Simulation summary

TiWAl6 (P4/mmm) was studied in r²SCAN, where its volume equals 15.1 A^3/atom.
ordered Sc₀.₆In₀.₄N (R3̄m, No. 166) ((0001) plane strained biaxially by +0.8%) was studied in GGA-PBEsol, where its volume equals 11.9 A^3/atom.
VW₂NbSi₅ (Cm, No. 8) was studied in GGA-PBEsol, where its volume equals 13.8 A^3/atom.
Within LDA, TiSnO₂S (Pmm2, No. 25) is found to have a volume of 14.7 A^3/atom.
MoSSe (P3̄m1, No. 164) was studied in PET-OMAD-S+D3(BJ) (machine-learned potential), where its volume equals 17.4 A^3/atom.
LuRbAsI (R3m, No. 160) (1 GPa) was studied in PBE+D3(BJ), where its volume equals 32.3 A^3/atom.
Within Stillinger-Weber (force field), ordered CdS₀.₂₅Se₀.₅Te₀.₂₅ (P3m1, No. 156) ((0001) plane strained biaxially by -0.5%) is found to have a volume of 28.2 A^3/atom.
hcp Cu was studied in r²SCAN, where its volume equals 11.6 A^3/atom. Measurements on Cu (Fm-3m) find a volume of 11.60 Å³/atom (diffraction).
Within revPBE+D3(BJ), AlB₂N₂P (Cm, No. 8) is found to have a volume of 11.0 A^3/atom.
ordered AlP₀.₂₅As₀.₇₅ (Amm2, No. 38) was studied in LDA, where its volume equals 21.7 A^3/atom.
Within GGA-PBE, SnGe₄Si₇ (Cm, No. 8) (under uniaxial strain of +0.75% in the [010] direction) is found to have a volume of 22.7 A^3/atom.
Within MACE-MPA-0 (machine-learned potential), Ge₂Si₅C₅ (Cm, No. 8) (4.5 GPa) (remark: doubtful: it relaxed to a cell whose proportions differ from the given one's by over 8%) is found to have a volume of 12.3 A^3/atom.
Al₂ScN₃ (P3̄m1, No. 164) was studied in PET-MAD-S 1.6+D3(BJ) (machine-learned potential), where its volume equals 10.9 A^3/atom.
LaYAl2O6 (R32) was studied in GGA-PBE, where its volume equals 10.8 A^3/atom.
NiLu₂Si₃ (P6̄m2, No. 187) was studied in PET-OMat-S (machine-learned potential), where its volume equals 17.5 A^3/atom.
Within PBE+D3(BJ), ZrBr (R3̄m, No. 166) ((0001) plane strained biaxially by +0.8%) is found to have a volume of 24.9 A^3/atom. In the lab, unstrained ZrBr (R-3m) shows a volume of 24.86 Å³/atom (diffraction).
Within GGA-PBE, calcite-type AlBO₃ is found to have a volume of 8.2 A^3/atom. Experimentally, it has a volume of 7.91 Å³/atom (diffraction).
Within MACE-MPA-0 (machine-learned potential), TiMoAl6 (P4/mmm) (+1% uniaxial strain along [001]) is found to have a volume of 15.1 A^3/atom.
W3MoB8 (P3m1) (-0.8% uniaxial strain along [0001]) was studied in GGA-PBE, where its volume equals 9.2 A^3/atom.
Within GGA-PBE, NiRuSi (F4̄3m, No. 216) is found to have a volume of 14.0 A^3/atom.
Within PET-OMAD-S (machine-learned potential), GeSiN₂O (P2₁, No. 4) is found to have a volume of 12.9 A^3/atom.
Within GGA-PBE, ordered In₀.₇₅Ga₀.₂₅As₀.₂₅Sb₀.₇₅ (Pmm2, No. 25) is found to have a volume of 33.1 A^3/atom.
ZnPb₂STe₂ (P3m1, No. 156) was studied in GGA-PBE, where its volume equals 36.1 A^3/atom.
Ni₄Co₂FeMn (Pmm2, No. 25) (under uniaxial strain of +3.6% in the [001] direction) was studied in MACE-MPA-0 (machine-learned potential), where its volume equals 11.5 A^3/atom.